Calculated properties

rev-vdW-DF2 gives neutral V_S (site 4 of 6) in TaWMoS6 (Cm) (27-atom simulation cell) (remark: doubtful) an electronic density of states near the Fermi level (within about 0.4 eV) of 0.332 states/eV per atom.
PBE predicts that neutral Ti_Ir in Ti2IrPdSi4 (Pm) (32-atom simulation cell) has an electronic density of states near the Fermi level (within about 0.4 eV) of 0.488 states/eV per atom.
r2SCAN predicts that Sc_Lu in C15 LuFe2 (Fd-3m) (x_Sc = 25%) has an electronic density of states near the Fermi level (within about 0.4 eV) of 0.757 states/eV per atom, a spin polarization near the Fermi level of -46.86 %, a net spin magnetisation per cell of 14.44 Bohr magnetons and a largest atomic spin magnetic moment of 2.422 Bohr magnetons.
LDA gives ZrTaTe4 (P-3m1) an electronic density of states near the Fermi level (within about 0.4 eV) of 0.503 states/eV per atom.
PBE predicts that As_Ge (next to 2 Pb and 2 Si) in PbSi2Ge3 (Imm2) (x_As = 3.7%) has an electronic density of states near the Fermi level (within about 0.4 eV) of 0.118 states/eV per atom.
r2SCAN predicts that neutral V_Si in ZrSiO (P4/nmm) (24-atom simulation cell) has an electronic density of states near the Fermi level (within about 0.4 eV) of 0.285 states/eV per atom.
PBE+D3(BJ) predicts that Nb substituting for Hf (site 2 of 4) in Hf2SSeTe2 (P3m1) (1 in 12) has an electronic density of states near the Fermi level (within about 0.4 eV) of 0.280 states/eV per atom.
r2SCAN gives As_Ge (5-fold site) in LaIrGe3 (I4mm) (1/15 substitution) an electronic density of states near the Fermi level (within about 0.4 eV) of 0.297 states/eV per atom.
r²SCAN+D3(BJ) predicts that P_Te (site 1 of 3) in MoVSeTe3 (P3m1) (1/12 substitution) (remark: doubtful: the average over energy may be far from the value at the Fermi level itself, and can even change the other way) has an electronic density of states near the Fermi level (within about 0.4 eV) of 0.356 states/eV per atom.
rev-vdW-DF2 gives neutral S_Se in NbSSe (P-6m2) (24-atom simulation cell) (remark: doubtful) an electronic density of states near the Fermi level (within about 0.4 eV) of 0.693 states/eV per atom.
LDA gives Ti3ZrS8 (P2/m) an electronic density of states near the Fermi level (within about 0.4 eV) of 0.205 states/eV per atom.
rev-vdW-DF2 gives neutral V_Nb in ZrNb2TaSi8 (C222) (36-atom simulation cell) an electronic density of states near the Fermi level (within about 0.4 eV) of 0.302 states/eV per atom.
LAK predicts that Nb2CN (R-3m) has an electronic density of states near the Fermi level (within about 0.4 eV) of 0.294 states/eV per atom.
PBEsol gives neutral V_Al (next to 8 Al and 4 Cu) in CuAl4 (Immm) (35-atom simulation cell) an electronic density of states near the Fermi level (within about 0.4 eV) of 0.389 states/eV per atom.
PBE+D3(BJ) gives Sn2Mo2Se7S (Pm) an electronic density of states near the Fermi level (within about 0.4 eV) of 0.371 states/eV per atom.
vdW-DF-C09 predicts that In_Zn in Be4PdZn (F-43m) (1/4 substitution) has an electronic density of states near the Fermi level (within about 0.4 eV) of 0.157 states/eV per atom.
LDA predicts that Ag_Cu in CuOsO3 (R-3c) (1/8 substitution) has an electronic density of states near the Fermi level (within about 0.4 eV) of 0.689 states/eV per atom.
revPBE predicts that a two-dimensional crystal of TaNbSn4Se12 has an electronic density of states near the Fermi level (within about 0.4 eV) of 0.273 states/eV per atom.
PBEsol predicts that neutral Zr_Hf in HfZrN2 (I41/amd) (32-atom simulation cell) has an electronic density of states near the Fermi level (within about 0.4 eV) of 0.310 states/eV per atom.
WC predicts that AlB2-type hafnium diboride has an electronic density of states near the Fermi level (within about 0.4 eV) of 0.090 states/eV per atom.
PBE gives Ta3VO8 (C222) (remark: doubtful) an electronic density of states near the Fermi level (within about 0.4 eV) of 0.299 states/eV per atom.
r²SCAN+rVV10 predicts that Sn6Ge5Si (P1) has an electronic density of states near the Fermi level (within about 0.4 eV) of 0.067 states/eV per atom.
GFN1-xTB (tight binding) predicts that a two-dimensional crystal of TaMo3Se8 has an electronic density of states near the Fermi level (within about 0.4 eV) of 0.632 states/eV per atom.
When Mn2P (P-62m) is measured, the ordered moment is 0.84 μB (for Mn, the largest, on two thirds of the pyramidal Mn, by neutron diffraction, on a polycrystal). LDA gives dimanganese phosphide (Mn2P) (P-62m) an electronic density of states near the Fermi level (within about 0.4 eV) of 1.017 states/eV per atom, a spin polarization near the Fermi level of 18.01 % and a largest atomic spin magnetic moment of 2.474 Bohr magnetons.
WC predicts that the (10-10) face of tungsten mononitride (WN) (P63mc) (5.0 Å thick) (remark: doubtful) has an electronic density of states near the Fermi level (within about 0.4 eV) of 0.796 states/eV per atom.
Experimentally, Li (Im-3m) has a plasma energy of 6.4 eV (Drude fit to optical data) and a plasma energy of 6.4 eV (by fitting optical data). vdW-DF-C09 gives hexagonal close-packed metallic lithium an electronic density of states near the Fermi level (within about 0.4 eV) of 0.473 states/eV per atom, an orientationally averaged unscreened plasma frequency of 6.554 eV, an in-plane Drude plasma frequency of 6.526 eV, a Drude plasma energy ħω_p along the c axis of 6.612 eV, a bulk resistivity × MFP, directional mean of 9.604 10⁻¹⁶ Ω m² and a ρλ perpendicular to the c-axis of 9.539 10⁻¹⁶ Ω m².
PBE predicts that Ga_Ge (next to 3 Ag and 6 Y) in YAgGe (P31m) (1/9 substitution) has an electronic density of states near the Fermi level (within about 0.4 eV) of 0.244 states/eV per atom.
PBEsol predicts that neutral V_Cu in IrCu (P-6m2) (36-atom simulation cell) has an electronic density of states near the Fermi level (within about 0.4 eV) of 1.111 states/eV per atom.
LDA gives Hf_Zr (14-fold site) in Zr6NiTe2 (P-62m) (x_Hf = 16.7%) an electronic density of states near the Fermi level (within about 0.4 eV) of 0.694 states/eV per atom.
As measured, PdTe2 (P-3m1) has a plasma energy of 4.5 eV (in the basal plane, 10 K, infrared reflectivity). PBE predicts that palladium ditelluride (PdTe2) (C2/m) has an electronic density of states near the Fermi level (within about 0.4 eV) of 0.494 states/eV per atom, an orientationally averaged unscreened plasma frequency of 5.415 eV and a bulk resistivity × MFP, directional mean of 13.44 10⁻¹⁶ Ω m².
rSCAN predicts that Nb4AsP3 (C2) has an electronic density of states near the Fermi level (within about 0.4 eV) of 0.235 states/eV per atom.
PBEsol gives CoMnCTe (Pmn21) an electronic density of states near the Fermi level (within about 0.4 eV) of 0.618 states/eV per atom, a spin polarization near the Fermi level of -12.02 % and a largest atomic spin magnetic moment of 2.001 Bohr magnetons.